Computed values

When epsilon-ditungsten carbide (biaxial ε∥ = -0.75%, (0001) plane) is calculated with PBEsol, the cell volume per atom is 12 Å³/atom.
We ran PBEsol on FeSi-type cobalt monosilicide and found that its cell volume per atom is 11 Å³/atom.
When Sn in Pm-3m is calculated with PBE, the cell volume per atom is 29 Å³/atom. Measurements on Sn (I41/amd) find a volume of 27.05 Å³/atom (diffraction).
We ran PBEsol on Cd6S4SeTe in P3m1 and found that its cell volume per atom is 27 Å³/atom.
We ran LAK on Fe2KPBr in I4mm (at a pressure of 2 GPa) and found that its cell volume per atom is 21 Å³/atom.
We ran PBEsol on Sc4GeO8 in C2/m and found that its cell volume per atom is 12 Å³/atom.
When rock salt hafnium nitride in Fm-3m is calculated with PBE, the cell volume per atom is 12 Å³/atom. Experiment gives it a volume of 11.53 Å³/atom (diffraction).
We ran PBEsol+D3(BJ) on orthorhombic silicon diselenide (remark: doubtful: it relaxed to a cell whose proportions differ from the given one's by over 8%) and found that its cell volume per atom is 25 Å³/atom. In the lab, it shows a volume of 28.25 Å³/atom (diffraction).
When LaYTi2O6 (lanthanum yttrium titanium oxide) in P4/mmm is calculated with PBE, the cell volume per atom is 12 Å³/atom.
We ran r2SCAN on the La-Pb compound La5Pb3 in P63/mcm and found that its cell volume per atom is 36 Å³/atom.
When the Nb-W compound NbW in Cmmm is calculated with WC, the cell volume per atom is 17 Å³/atom.
When HfTi2MoN4 (hafnium titanium molybdenum nitride) in P3m1 (at a pressure of 1.5 GPa) is calculated with PBE, the cell volume per atom is 10 Å³/atom.
We ran MACE-MPA-0 (machine-learned potential) on monoclinic Cr3Se4 in C2/m (+1% uniaxial strain along [010]) and found that its cell volume per atom is 20 Å³/atom.
We ran PBE on Pb2FeNbO6 in P4/mmm (-0.5% biaxial strain in the (100) plane) and found that its cell volume per atom is 13 Å³/atom.
We ran PBE on Cs2LiInI6 (cesium lithium indium iodide) in P4/mmm (at a pressure of 1 GPa) and found that its cell volume per atom is 40 Å³/atom.
We ran PBE on ordered MnGa0.5Al0.5Sn in P4mm (opposite spins on successive (110) layers) and found that its cell volume per atom is 18 Å³/atom.
When spinel cadmium aluminate in Fd-3m is calculated with r2SCAN, the cell volume per atom is 11 Å³/atom.
When weberite-type TaGd3O7 in C2221 is calculated with PBE+U, the cell volume per atom is 14 Å³/atom.
When Ge2BiSb3Te8 in R3m (biaxial ε∥ = -0.75%, (0001) plane) is calculated with rev-vdW-DF2, the cell volume per atom is 31 Å³/atom.
When the Re-Pt compound RePt9 in P-6m2 (at a pressure of 3 GPa) is calculated with LDA, the cell volume per atom is 15 Å³/atom.
When PdHfO3 in R-3 (+2% uniaxial strain along [0001]) is calculated with PBE, the cell volume per atom is 13 Å³/atom.
When titanium monosilicide in Cmmm is calculated with PBE, the cell volume per atom is 15 Å³/atom.
We ran SevenNet-0 (machine-learned potential) on ZrVIrSi2 (zirconium vanadium iridium silicide) in I-4m2 and found that its cell volume per atom is 16 Å³/atom.
When wurtzite boron nitride is calculated with revPBE, the cell volume per atom is 6 Å³/atom. Experiment gives BN (F-43m) a volume of 5.91 Å³/atom (diffraction).
When Ruddlesden–Popper Sr3Ti2O7 in I4/mmm is calculated with SevenNet-l3i5 (machine-learned potential), the cell volume per atom is 13 Å³/atom. In experiments on it, the volume is 12.92 Å³/atom (diffraction).
When the Ru-Ni compound RuNi in R-3m is calculated with optB88-vdW, the cell volume per atom is 13 Å³/atom.
When Sn3Ge5 in P3m1 (+1% biaxial strain in the (0001) plane) is calculated with PBEsol, the cell volume per atom is 28 Å³/atom.
We ran PBEsol on ordered Ta0.4Nb0.6As in C2/m and found that its cell volume per atom is 18 Å³/atom.
When γ-triphosphorus pentanitride is calculated with PET-OMat-S+D3(BJ) (machine-learned potential), the cell volume per atom is 9 Å³/atom. When P3N5 (Imm2) is measured, the volume is 9.25 Å³/atom (diffraction).
We ran PBEsol on Zr3NbO8 (zirconium niobium oxide) in Amm2 and found that its cell volume per atom is 11 Å³/atom.
When K5CuSe3 (potassium copper selenide) in P-62m is calculated with revPBE+D3(BJ), the cell volume per atom is 34 Å³/atom.
When ZnMn3S4 (zinc manganese sulfide) in P-3m1 (at a pressure of 1.5 GPa) is calculated with PBE, the cell volume per atom is 16 Å³/atom.